Simulation summary

[r2SCAN meta-GGA] NaV3(PO4)3 [Ima2], (1 0 1) facet, outermost layer O, subsurface V and 2 O: work function = 5.73 eV
[r2SCAN with HSE06 band edges] κ-aluminium oxide, native aluminum interstitial, in the growth regime where the defect forms most readily (remark: further charges may be stable): formation energy ΔE_f with the Fermi level at the center of the bandgap = -0.51 eV
[r2SCAN meta-GGA] Ti2Te [C2/m], neutral tellurium-site vacancy, Wyckoff position 4i (0.43, 0, 0.8), Te-rich limit: E_form = 3.29 eV
[r2SCAN meta-GGA] zinc-blende boron monophosphide: mean atomic volume = 11.7 Å³ per atom; vs measured: volume 11.77 Å³/atom (diffraction)